DFT results

According to DFT (r2SCAN), TiCoSn [Pnma] has a volume of 16.8 Å³ per atom. Experiment gives TiCoSn (F-43m) a volume of 17.97 Å³/atom (diffraction).
According to SevenNet-l3i5 (machine-learned potential), Ir3RhP8 [P1] has a volume of 15.4 Å³ per atom.
According to HISS, the (1 0 1) surface plane of MnFe₂F₈ [I4̄2m, No. 121] (d_slab = 13.0 Å) (remark: not the ground state; doubtful: this k-mesh is coarse for a metal) has an ionization energy of 9.97 eV.
According to optPBE-vdW, the (112̄0) surface plane of MgZn₂SSe₂ [P3m1, No. 156] (d_slab = 6.0 Å) (remark: doubtful: it includes the strain energy of another functional's geometry) has a surface energy of 0.52 J/m².
According to r2SCAN-L, In substituting for Pd (4-fold site) in Y2Pd3AgAl4 [C222] (1 in 9) has a density of states within about 0.4 eV of the Fermi level of 0.566 states/eV per atom.
According to hybrid DFT (HSE06), a Br_Cl center (4-fold site) in RbLiCl₂ [P4/nmm, No. 129] (3.12% Br doping) has a calculated widest gap near the Fermi level of 5.878 eV and a calculated gap between filled and empty levels of 5.878 eV.
At the r2SCAN+SOC level, Ti₄InSnC₂ [P6̄m2, No. 187] shows a density of states within about 0.4 eV of the Fermi level of 0.404 states/eV per atom.
At the BEEF-vdW level, MnRh₃Pt [P2₁/m, No. 11] (remark: not the ground state; doubtful: it includes the strain energy of another functional's geometry) shows a formation energy of -0.09 eV per atom.